DFT results

[GGA-PBEsol] AuHf3Zn2 (space group P-3m1): heat of formation = -0.26 eV/atom
[GGA-PBE] HfO6SnSr2 (space group P4/mmm) (remark: doubtful: it includes the strain energy of another functional's geometry): heat of formation = -2.73 eV/atom
[PET-OMAD-S (machine-learned potential)] C5MoTa3V (space group R3m), +0.5% biaxial strain in the (11-20) plane: strain energy per atom = 0.818 meV/atom, average in-plane stress (tensile positive) = 2.594 GPa
[GGA-PBE] CdHgTe3Zn (space group P3m1): volume = 34.6 Å³ per atom
[LDA (VWN)] CCd3Sc (space group Pm-3m): N(E) within ~0.2 eV of E_F = 0.440 states/eV per atom
[HSE06@PBE] GeS, sheet, +0.5% biaxial strain in its plane: calculated E_g^dir = 2.040 eV
[HSE] SiGe (space group P3m1): calculated E_g^dir = 0.993 eV
[GGA-PBE] HfTaSe4, sheet (remark: without LO-TO splitting): maximum zone-center phonon frequency (no LO-TO splitting) = 240 cm^-1
[PET-OMAD-S (machine-learned potential)] C6Li (space group P6/mmm), -3% biaxial strain in the (0001) plane: lowest zone-centre optic mode frequency (negative when imaginary) = 229.0 cm^-1
[optB88-vdW] Ge3PbS2Se2 (space group Imm2): volume = 24.7 Å³ per atom
[PET-OMAD-S (machine-learned potential)] NbAs (space group I41md), on the lattice of NbP: G_Hill = 91.18 GPa, E_Hill = 244.0 GPa, elastic stiffness constant C11 = 365.6 GPa, elastic stiffness constant C12 = 253.1 GPa, elastic stiffness constant C13 = 199.5 GPa, elastic stiffness constant C33 = 278.5 GPa
[GGA-PBE] GeSn2N4 (space group P21/m), +3% biaxial strain in the (001) plane: a = 8.886 Å, lattice constant b = 3.444 Å, unit cell dimension c = 8.564 Å, ρ = 5.402 g/cm3, average nearest-neighbor distance ⟨d_NN⟩ = 1.957 Å, shortest N–neighbor distance in the first coordination shell = 1.853 Å
[GGA-PBE] ordered Mg0.5Hg0.5Se0.5Te0.5 (space group R3m) (remark: doubtful: the gap is so narrow that the bands may be inverted): hole effective mass (harmonic mean over directions) = 0.096 m0
[GGA-PBEsol] ZrTiPd2Sn2 (space group P-4m2), at 6 GPa: volume = 19.3 Å³ per atom
[DFT-LDA] marcasite FeS2 (space group Pnnm), +2% biaxial strain in the (001) plane (remark: without LO-TO splitting): maximum zone-center phonon frequency (no LO-TO splitting) = 467 cm^-1 [experiment: unstrained FeS2 (Pnnm): highest zone-centre phonon 455 cm⁻¹ (Raman scattering)]
[HSE06@PBE] PbBi2Te4, sheet: electron affinity χ = 4.14 eV